First-principles data

According to DFT-PBEsol, monoclinic Ni<sub>2</sub>PtFe<sub>2</sub> (Cm, No. 8) has a magnetization M of 1.38 Bohr magnetons per atom.

According to LDA+SOC, hexagonal ReZrS<sub>4</sub> (P-6m2, No. 187) (+1% biaxial strain parallel to (0001)) has a calculated bandgap energy of 0.00 eV.

At the WC level, Fe (I4/mmm) (+3.38% shear strain between [110] and [001]) shows an electronic DOS in a window of about ±0.4 eV centered on the Fermi energy of 1.300 states/eV per atom and a maximum local spin moment of 1.538 μB. Measurements on unstrained Fe (γ (fcc), Fm-3m) find an ordered moment of 0.7 μB (for Fe, approximate, metastable γ-Fe at low temperature).

According to DFT-PBEsol, rhombohedral TaMoCSi (R3m, No. 160) has a volume per atom of 13.3 A^3/atom.

At the MACE-MPA-0+D3(BJ) (machine-learned potential) level, trigonal Ti<sub>3</sub>PbBa<sub>2</sub>O<sub>9</sub> (P-3m1, No. 164) shows a lowest zone-center optical phonon frequency (negative if imaginary) of -176.0 cm^-1.

According to TPSS, monoclinic Ni<sub>4</sub>SiGe<sub>3</sub> (Pm, No. 6) has an electronic DOS in a window of about ±0.2 eV centered on the Fermi energy of 0.307 states/eV per atom.

At the PBE+D3 level, hexagonal Li3P (P63/mmc) (+3% biaxial strain in the (0001) plane) (remark: without LO-TO splitting) shows a maximum zone-center phonon frequency (no LO-TO splitting) of 504 cm^-1.

At the DFT-PBE level, tetragonal PbHfBa<sub>2</sub>O<sub>6</sub> (P4/mmm, No. 123) (remark: without LO-TO splitting) shows a maximum zone-center phonon frequency (no LO-TO splitting) of 666 cm^-1.

According to DFT-r2SCAN, rhombohedral Zn<sub>5</sub>Mg<sub>2</sub>O<sub>7</sub> (R3m, No. 160) (under 12 GPa) has a calculated minimum direct energy gap of 1.582 eV.

According to vdW-DF-C09, RuNi2Cu2 (I4/mmm) has an electronic DOS in a window of about ±0.2 eV centered on the Fermi energy of 1.331 states/eV per atom, a spin polarisation near the Fermi level of -45.09 % and a maximum local spin moment of 0.509 μB.

At the MS2 level, cubic MnIr<sub>3</sub>N (Pm-3m, No. 221) (remark: not the ground state; doubtful: it includes the strain energy of another functional's geometry) shows a formation enthalpy of 0.57 eV/atom.

According to PET-OMat-S (machine-learned potential), monoclinic WSi<sub>3</sub>O<sub>8</sub> (C2/m, No. 12) (remark: without LO-TO splitting) has a maximum zone-center phonon frequency (no LO-TO splitting) of 890 cm^-1.

At the MACE-MPA-0 (machine-learned potential) level, MgZn5O6 (Cm) shows a lowest zone-center optical phonon frequency (negative if imaginary) of 93.23 cm^-1.

At the DFT-PBEsol level, monoclinic SnSi<sub>2</sub>O<sub>6</sub> (C2, No. 5) (uniaxial [001] strain of +1%) shows a volume per atom of 14.2 A^3/atom.

At the r2SCAN+rVV10 level, monoclinic Ge<sub>4</sub>SSe<sub>3</sub> (Cc, No. 9) shows a hole effective mass (harmonic mean over directions) of 1.327 m_e and an energy per atom referenced to the Pm atomic arrangement of -0.408 meV per atom.

At the rev-vdW-DF2 level, a sheet of Mo3WTe8 (remark: doubtful: it includes the strain energy of another functional's geometry) shows a formation enthalpy of -0.12 eV/atom.

At the SevenNet-0 (machine-learned potential) level, a nanosheet of CrAgP<sub>2</sub>Se<sub>6</sub> (+3.6% in-plane uniaxial strain perpendicular to the shortest lattice vector) shows an elastic strain energy of 3.222 meV per atom and a uniaxial membrane stress (negative in compression) of 0.813 N/m.

At the DFT-HSE06 level, Sr2TiSnO6 (Fm-3m) (on the lattice of Ba2TiSnO6) shows a calculated minimum direct energy gap of 4.583 eV.

At the DFT-PBE level, rhombohedral NaNbO<sub>3</sub> (sodium niobate) (R3m, No. 160) shows a ρ of 4.263 g/cm3, an average nearest-neighbor distance ⟨d<sub>NN</sub>⟩ of 2.022 angstrom, a lattice parameter along the a axis of 5.631 angstrom, a cell parameter along the c axis of 6.973 angstrom and a ⟨d⟩ from the Na site to its 12 NNs of 2.840 angstrom. When NaNbO3 (perovskite type) is measured, the density is 4.556 g/cm³ (X-ray cell volume).

According to DFT-PBE, SnO2 (P6222) has a volume per atom of 23.2 A^3/atom. As measured, SnO2 (P42/mnm) has a volume of 11.91 Å³/atom (diffraction).

At the HSE06@PBE level, trigonal HfSi<sub>4</sub>C<sub>5</sub> (P3m1, No. 156) shows a calculated minimum direct energy gap of 1.997 eV.

According to DFT-PBEsol, HfTa2C3 (Immm) has a volume per atom of 11.3 A^3/atom.

According to HSE06@PBE, orthorhombic HfO<sub>2</sub> (hafnium oxide) (Pca2<sub>1</sub>, No. 29) has a calculated minimum direct energy gap of 6.583 eV. Experimentally, HfO2 (phase not stated) has a smallest direct gap of 5.9 eV.

At the PBE+D3(BJ) level, S (P3221) (at 1.5 GPa) shows a lowest zone-center optical phonon frequency (negative if imaginary) of 162.7 cm^-1, an average high-frequency dielectric constant of 7.427 and a long-wavelength index of refraction (isotropic average) of 2.725. Measurements on S (orthorhombic, Fddd) at ambient pressure find a refractive index of 2.04 (at 589 nm).